Computed values

ordered SrAl0.25Ga0.75SiH (space group P3m1); HSE06@PBE; calculated band gap 0.96 eV
MoW2Si6 (space group C2/m), (001)-oriented surface, film thickness 17.9 Å; r2SCAN; calculated band gap 0.00 eV
Si3CGe2 (space group P3m1), (11-20)-oriented surface, film thickness 5.5 Å; PBE; calculated band gap 0.00 eV
Cd5Se4Te (space group I-4m2), (100) surface, 6.7 Å film; optB88-vdW; calculated band gap 1.32 eV [experiment: CdSe0.8Te0.2 (alloy, P63mc): band gap 1.56 eV (film, optical absorption)]
ordered Al0.5Ga0.5As (space group P3m1), (11-20)-oriented surface, film thickness 12.0 Å; HSE06@PBE; calculated band gap 1.76 eV
Ga6AlInN8 (space group Pm); GLLB-SC; calculated band gap 2.42 eV
corundum-type In2O3, (0001)-oriented surface, film thickness 7.4 Å; PBE+rVV10L; calculated band gap 1.49 eV [experiment: bulk In2O3 (corundum type, R-3c): band gap 3.0 eV (approximate)]
ordered Sn0.5Ge0.5Bi2Te4 (space group Cm), atomically thin sheet, 1 ML; PBE0@PBE; calculated band gap 1.08 eV
La, thin (0001)-oriented layer, thickness ≈ 12 Å, Y substituted for the outermost La; LDA; calculated band gap 0.00 eV
YMn6SnSi3Ge2 (space group P-6m2); PBE; calculated band gap 0.00 eV
ordered In0.5Ga0.5Se (space group R3m), atomically thin sheet, 1 ML; HSE06@PBE; calculated band gap 2.39 eV
chalcostibite CuSbS2, (100)-oriented surface, film thickness 15.0 Å; PBEsol; calculated band gap 0.22 eV [experiment: bulk CuSbS2 (Pnma): band gap 1.4 eV (powder, diffuse reflectance)]
MoSTe (space group Cm), atomically thin sheet, 2L; PBE0@PBE; calculated band gap 2.07 eV
TlF3 (space group R-3c); PW91; calculated band gap 1.85 eV
Au, (001) film, about 12 Å thick; r2SCAN; calculated band gap 0.00 eV
HfZrO4 (space group Pmmn), (100) surface, 8.9 Å film; HSE06@PBE; calculated band gap 4.87 eV
ordered Mg0.25Cd0.75S0.25Se0.75 (space group R3m), (11-20)-oriented surface, film thickness 8.5 Å; PBEsol; calculated band gap 1.70 eV
Hg2Zn3S5, (11-20) film, about 8 Å thick (on the ordered crystal's own axes), with Te for the outermost S; PBEsol; calculated band gap 1.51 eV
PtHfS2Se2 (space group Imm2), (110)-oriented surface, film thickness 5.3 Å; BLYP; calculated band gap 0.26 eV
ReCsN2F2 (space group C2/c); HSE06@PBE; calculated band gap 2.00 eV
RuS2 (space group Pnnm), (100)-oriented surface, film thickness 11.3 Å; HSE06; calculated band gap 0.00 eV [experiment: bulk RuS2 (pyrite, Pa-3): band gap 1.3 eV (indirect, approximate, optical absorption)]
MgCa3O4 (space group Pm-3m); PBE; calculated band gap 3.34 eV
SnSi5 (space group P3m1); HSE06@PBE (remark: doubtful: the step to a band edge, which was taken from another method's bands, may not hold here); calculated band gap 0.60 eV
ordered W0.5Mo0.5Se0.5TeS0.5 (space group P3m1); PBEsol; calculated band gap 0.48 eV
Al2InYN4 (space group R3m); PBEsol; calculated band gap 1.16 eV
Al4GaScIn2O12 (space group P1); PBEsol; calculated band gap 3.14 eV
SnPbO2 (space group P21/m), atomically thin sheet, 2L; PBE; calculated band gap 1.31 eV
Cs2ZrCl6 (space group Fm-3m); SCAN; calculated band gap 4.10 eV [experiment: Cs2ZrCl6 (Fm-3m): optical gap 4.77 eV (nanostructure, UV-visible absorption onset)]
SnTiSe2S2, atomically thin sheet; revPBE; calculated band gap 0.00 eV
wurtzite CdTe, (10-10)-oriented surface, film thickness 12.1 Å; PBE; calculated band gap 1.18 eV [experiment: CdTe (P63mc): band gap 1.47 eV (film, UV-Vis absorption)]
HfSr2SiO6 (space group Fm-3m), (110)-oriented surface, film thickness 8.2 Å; PBEsol; calculated band gap 1.30 eV
AlIn3P2As2 (space group Fmm2); GW (G0W0 from PBE); calculated band gap 1.19 eV